[DFT-HSE06] monoclinic Ba5Zr5Ge2S19 (space group No. 12): theoretical band-gap energy = 1.80 eV
[DFT-HSE06] monoclinic Ca13Mg8Te7O42 (space group No. 8): theoretical band-gap energy = 4.89 eV
[DFT-HSE06] monoclinic In2S3 (space group No. 8): theoretical band-gap energy = 1.87 eV [lab value: In2S3 (beta, tetragonal, I41/amd): band gap 2.0 eV (single crystal, optical absorption)]
[GW (G0W0 from r2SCAN)] orthorhombic Rb3NbO4 (space group No. 31): theoretical band-gap energy = 5.86 eV
[DFT-r2SCAN] orthorhombic RuP (space group No. 62): theoretical band-gap energy = 0.00 eV
[DFT-PBEsol] tetragonal CaCdPb2 (space group No. 123): theoretical band-gap energy = 0.00 eV
[DFT-HSE06] hexagonal LuNbN2 (space group No. 194): theoretical band-gap energy = 0.68 eV
[DFT-HSE06] tetragonal K2CdSiTe4 (space group No. 121): theoretical band-gap energy = 1.74 eV